DFT results

Compound & Symmetry & Functional & Remark & Result & expt. \\
\hline
orthorhombic Hf2 N2 Se1 & Immm, orthorhombic & PBEsol & - & formation energy per atom -1.75 eV/atom & - \\
monoclinic As2 Ba1 & C2/c, monoclinic & MS1 & doubtful & volume 28.8 Å^3/atom & As2 Ba1 (Pc): volume 28.99 Å³/atom (diffraction) \\
tetragonal Ge1 O4 Ti1 & I-4m2, tetragonal & PBEsol & - & lowest zone-center optical phonon frequency (negative if imaginary) 187.9 cm⁻¹; average κ_L at 300 K 20.58 W m-1 K-1; κ_ph(300 K) perpendicular to the c axis 23.20 W m-1 K-1; lattice thermal conductivity parallel to c (300 K) 15.35 W m-1 K-1; κ_l,avg (300 K, no isotope scattering) 20.93 W m-1 K-1 & - \\
orthorhombic Al2 As1 Ga2 Sb3 & Pmm2, orthorhombic & HSE06 & - & calculated minimum direct band gap 1.097 eV & - \\